{"formula": "cubic CaO₃Sn", "xc": "GGA-PBE", "E_form [eV atom⁻¹]": -2.0}
{"formula": "AlB3N3Sb", "sg": "Pmm2", "xc": "r2SCAN+D3(BJ)", "E_form [eV atom⁻¹]": 0.0}
{"formula": "Rh-Ru compound RhRu₄", "sg": "R3̄m", "xc": "GGA-PBEsol", "E_form [eV atom⁻¹]": 0.1}
{"formula": "Na2ZnGe", "sg": "Cmcm", "xc": "GGA-PBE", "E_form [eV atom⁻¹]": -0.2}
{"formula": "C₄Hf₃PY₂", "sg": "R3m", "xc": "GGA-PBE", "remark": "doubtful: it includes the strain energy of another functional's geometry", "E_form [eV atom⁻¹]": -0.8}
{"formula": "Ge₃N₄", "sg": "I4̄3d", "xc": "PBEsol+D3(BJ)", "remark": "doubtful: it includes the strain energy of another functional's geometry", "E_form [eV atom⁻¹]": -0.2, "experiment": "Ge3N4 (phase not stated): formation enthalpy = -65.3 kJ/mol (298 K)"}
{"formula": "ZnAl₂SnO₆ (zinc aluminum tin oxide)", "sg": "P3̄m1", "xc": "PBE+D3(BJ)", "E_form [eV atom⁻¹]": -2.2}
{"formula": "ScGaO3", "sg": "Pm-3m", "xc": "GGA-PBEsol", "E_form [eV atom⁻¹]": -1.5}
{"formula": "Sn2STe", "sg": "P4/mmm", "xc": "GGA-PBE", "remark": "doubtful: it includes the strain energy of another functional's geometry", "E_form [eV atom⁻¹]": -0.3}
{"formula": "GeMoSi", "sg": "Cm", "xc": "MACE-MPA-0 (machine-learned potential)", "E_form [eV atom⁻¹]": -0.3}
{"formula": "Au-Ag-Sn compound AuAgSn₂", "sg": "P3m1", "xc": "GGA-PBEsol", "E_form [eV atom⁻¹]": -0.1}
{"formula": "L12 Pt3Fe", "sg": "Pm-3m", "xc": "GGA-PBEsol", "E_form [eV atom⁻¹]": -0.2, "experiment": "formation enthalpy = -82.78 kJ/mol (high-temperature direct synthesis calorimetry)"}